Computed values

Hf3N8Si3 (C2) by DFT-r2SCAN -> mean atomic volume 11.6 Å3/atom
NbSi (Cmmm) by WC -> mean atomic volume 15.6 Å3/atom
Ti2VC2Si (P63mc) by PET-MAD-S 1.6 (machine-learned potential) -> mean atomic volume 11.5 Å3/atom
CGe2Si (P-4m2), (001)-plane biaxial strain: +1% by DFT-PBE -> mean atomic volume 17.2 Å3/atom
Fe7Mn (Cmmm), (010)-plane biaxial strain: +1% by SevenNet-l3i5 (machine-learned potential) -> mean atomic volume 11.5 Å3/atom
HfZr3Se8 (P-3m1) by GFN1-xTB (tight binding) (remark: doubtful: it relaxed to a cell whose proportions differ from the given one's by over 8%) -> mean atomic volume 24.7 Å3/atom
LaAlSi (I41md) by DFT-PBEsol -> mean atomic volume 22.2 Å3/atom
ordered AlP0.25Sb0.75 (Pmm2) by DFT-PBEsol -> mean atomic volume 26.7 Å3/atom
AgGaTe2 (C2/m) by DFT-PBE (remark: doubtful: it relaxed to a cell whose proportions differ from the given one's by over 8%) -> mean atomic volume 25.2 Å3/atom [measured: AgGaTe2 (I-42d): volume = 29.51 Å³/atom (diffraction)]
HfRh3 (Pm-3m) by RPBE -> mean atomic volume 15.7 Å3/atom [measured: volume = 14.96 Å³/atom (diffraction)]
Al2TaTi (Pmmm), under 3 GPa pressure by DFT-PBEsol -> mean atomic volume 15.7 Å3/atom
AgInS2 (P3m1) by PET-OMat-S (machine-learned potential) -> mean atomic volume 25.5 Å3/atom [measured: AgInS2 (R-3m): volume = 19.76 Å³/atom (diffraction)]